With PBEsol, we obtain for NdCuGa₃ (I4mm) a calculated band gap of 0.00 eV.
Calculations on Co₅Te₈ (C2/m) with PBEsol+DMFT yield a calculated band gap of 0.00 eV.
Calculations on Mn2FeSi (F-43m) with WC (remark: doubtful) yield a calculated band gap of 0.00 eV.
With AM05, we obtain for BaCa₅ZrO₈ (Immm) a calculated band gap of 3.36 eV.
When unstrained PdSe2 (distorted pyrite-type orthorhombic, Pbca) is measured, the band gap is 0.4 eV. With HSE12s, we obtain for 1T-PdSe₂ (uniaxial strain ε = -1.2% along [0001]) a calculated band gap of 0.00 eV.
With r2SCAN+rVV10, we obtain for La2RhPt3Ge4 (P-4m2) a calculated band gap of 0.00 eV.
With r²SCAN, we obtain for CuInSnTe₄ (I-4) a calculated band gap of 0.59 eV.
Experiment gives unstrained MoO3 (α) a band gap of 3.0 eV (approximate, reported values vary from 2.7 to 3.2 eV). With r2SCAN+rVV10, we obtain for MoO₃ (Cmcm) ([100] axis strained by +2%, remaining dimensions unchanged) a calculated band gap of 0.33 eV.
Calculations on Co₂PdAl₄ (Imm2) with HSE03 yield a calculated band gap of 0.00 eV.
With PBEsol+DMFT, we obtain for YCoZn₄ (F-43m) a calculated band gap of 0.28 eV.
With MN12-SX, we obtain for ZnAl₂O₄ spinel (applied [001]–[110] shear of +3%) a calculated band gap of 5.85 eV.
Calculations on Sc₅PtAg₄ (P4/mmm) with MS1 yield a calculated band gap of 0.00 eV.
Calculations on C4N5S3 (P-1) (-2% uniaxial strain along [010]) with rVV10 yield a calculated band gap of 0.00 eV.
In the lab, Ga2AlN3 (alloy, P63mc) shows a band gap of 4.09 eV (film, photoluminescence peak). With HSE06, we obtain for Ga₂AlN₃ (F222) a calculated band gap of 3.78 eV.
Calculations on ordered Sn₀.₅₆₂₅Si₀.₄₃₇₅ (P3m1) with HSEsol yield a calculated band gap of 0.00 eV.
With HSE06, we obtain for In₅GaN₃Sb₃ (Pmm2) a calculated band gap of 0.00 eV.
Calculations on Zr₃Ir₂PdAl₃ (P-62m) (lattice parameters set to Zr₃Co₂PdAl₃ values) with HSE06 yield a calculated band gap of 0.00 eV.
Calculations on YCuSTe (P2₁/c) (applied [010]–[100] shear of +1.5%) with r2SCAN-L yield a calculated band gap of 0.71 eV.
Calculations on GeCl₃ (R-3) with GW (G₀W₀@r2SCAN) yield a calculated band gap of 6.77 eV.
Calculations on TaS₂ (R-3m) ([11-20] axis strained by -3%, remaining dimensions unchanged) with BEEF-vdW yield a calculated band gap of 0.00 eV.
With SG4, we obtain for Cs₆TeSO₈F₂ (F-43m) (ε_biax = +1.5% in the (111) plane) a calculated band gap of 2.31 eV.
Calculations on RhRu₆Pt (P-6m2) with r²SCAN yield a calculated band gap of 0.00 eV.
Calculations on NiAgCu₆ (P2/m) (under 7.5 GPa pressure) with HSE06 yield a calculated band gap of 0.00 eV.
With HSE06, we obtain for Hf₂Ti₄PtSb (Pm) a calculated band gap of 0.00 eV.